- BiBr4I2Sb, sheet: GGA-PBE nearest-neighbor distance averaged over all atoms 2.906 Å, z_max − z_min of the atomic positions 3.772 Å, length of lattice vector a 7.510 Å, b-axis lattice constant 12.78 Å, mean bond length at the I site for 2-fold coordination 3.072 Å, mean bond length at the Br site for 2-fold coordination 2.888 Å
- MnCuCdAl (P4mm), (110) surface, 6.0 Å film: LDA DOS within ~0.2 eV of EF 0.693 states/eV per atom, near-EF spin polarization -35.55 %, maximum local spin moment 3.772 Bohr magnetons
- Al2AsP (#115): GGA-PBE Γ-point frequency of the computational cell's topmost phonon branch 403.8 cm-1, alloy formation enthalpy from the F-43m parent compounds AlP and AlAs 7.914 meV per atom
- GeSi7 (#215), neutral silicon vacancy defect (Vac_Si) (next to 1 Ge and 3 Si), 32-site supercell, μ_Ge at the Ge-rich limit: MACE-MPA-0 (machine-learned potential) defect formation energy 2.43 eV
- SnGe2 (P-3m1): GGA-PBEsol (remark: doubtful) DOS within ~0.4 eV of EF 0.096 states/eV per atom
- Ge6PbSi4Sn (#6), neutral lead self-interstitial (Pb_i), 24-atom supercell, referenced to the pure elements: GGA-PBE defect formation energy 3.22 eV
- Cd2ZnTe3 (P3m1), (11-20) surface, 6.8 Å film: HSE06@PBE ionization potential (IP) 5.75 eV
- InN3ScY (#107), (110)-oriented surface, 7.1-Å-thick slab: GGA-PBE computed min. direct gap 0.774 eV
- BrCl3N4Ti4 (#42), sheet, 1 ML: vdW-DF2 cleaving energy 0.30 J m-2
- NiRu (#123), (110)-oriented surface, 9.2-Å-thick slab: SevenNet-l3i5 (machine-learned potential) surface energy 2.24 J m-2
- rock-salt lead(II) selenide, (001)-oriented surface, 15.6-Å-thick slab: HSE computed min. direct gap 1.249 eV; vs experiment: bulk PbSe (rocksalt, Fm-3m): smallest direct gap 0.29 eV (300 K, direct)
- α-germanium monoselenide, sheet, thickness of 3 layers: rev-vdW-DF2 (remark: doubtful) cleaving energy 0.46 J m-2
- CN2Ti2Zr (#107), (110)-oriented surface, 8.7-Å-thick slab: PET-OMat-S (machine-learned potential) surface energy 1.14 J m-2
- ilmenite NiTiO3 (R-3), (0001) surface, 18.1 Å film: LDA (remark: doubtful: it includes the strain energy of another functional's geometry) surface energy 1.76 J m-2
- antimony sulfide (#62), sheet, thickness of 2 layers: PBE+D3 ionization potential (IP) 5.63 eV
- skutterudite rhodium triantimonide, (110)-oriented surface, 16.3-Å-thick slab: optB88-vdW (remark: doubtful: it includes the strain energy of another functional's geometry) surface energy 1.03 J m-2
- CoNi6 (C2/m), (100) surface, 14.9 Å film: GGA-PBEsol surface energy 2.62 J m-2
- IMoP (#186), sheet, thickness of 2 layers: r²SCAN (remark: doubtful) vacuum work function 3.32 eV
- Fe2Co3 (I4/mmm), (001) surface, 14.2 Å film: GGA-PBEsol computed band-gap energy 0.00 eV
- InGa2P3 (I-4m2), (100) surface, 5.9 Å film: LDA (remark: doubtful: it includes the strain energy of another functional's geometry) surface energy 0.95 J m-2
- 1T-PtSe2 (P-3m1), sheet, 1 layer: optB88-vdW computed band-gap energy 1.36 eV; vs experiment: PtSe2 (1T monolayer, P-3m1): band gap 1.9 eV (monolayer, film, 8.5 K, scanning tunneling spectroscopy)
- Ge2Mg6Si (#71), (001)-oriented surface, 13.5-Å-thick slab: GGA-PBE electron affinity (EA) 3.12 eV
- Mg2Zn3CdSSe5 (P3m1): r2SCAN+rVV10 enthalpy of formation -1.01 eV per atom
- TaTi4C5 (R-3m), N substituting for C (site 2 of 3), 6.67% N: GGA-PBEsol length of lattice vector a 3.063 Å, cell length c 37.32 Å, average of the 6 shortest interatomic distances from the doping site 2.189 Å, per-atom volume change ΔV/V0 -0.314 %
- SSeZn2 (#156): GGA-PBE computed largest eigenvalue gap in the neighborhood of the Fermi level 1.394 eV, computed energy gap between occupied and unoccupied states 1.394 eV
- scheelite-type calcium selenate, fluorine substitutional on oxygen (F_O), 1 of 16 replaced: r2SCAN+D3(BJ) computed largest eigenvalue gap in the neighborhood of the Fermi level 2.818 eV, computed energy gap between occupied and unoccupied states 1.032 eV
- GeSbScTe4 (#160), neutral tellurium vacancy defect (Vac_Te) (next to 3 Sb and 3 Sc), 28-atom supercell: r²SCAN (remark: doubtful) DOS within ~0.4 eV of EF 0.239 states/eV per atom
- CoRu3Y2 (#166), neutral yttrium vacancy defect (Vac_Y), 24-atom supercell, referenced to the pure elements: MACE-MPA-0 (machine-learned potential) defect formation energy 3.25 eV
- InGa2Bi3 (I-4m2), (100) surface, 4.6 Å film: GGA-PBE ionization potential (IP) 4.33 eV
- AgCrTe2 (#160), neutral carbon interstitial defect (C_i), 28-atom supercell, referenced to the pure elements: r²SCAN (remark: doubtful: it includes the strain energy of another functional's geometry) defect formation energy 3.51 eV
- GaInN2 (#160), neutral gallium vacancy defect (Vac_Ga), 28-atom supercell: r2SCAN+D3(BJ) (remark: doubtful) computed largest eigenvalue gap in the neighborhood of the Fermi level 0.391 eV; vs experiment: In0.5Ga0.5N (alloy, wurtzite, P63mc): band gap 1.75 eV (film, 295 K, optical absorption)
- GeMoSi3W (#38): AM05 DOS within ~0.2 eV of EF 0.105 states/eV per atom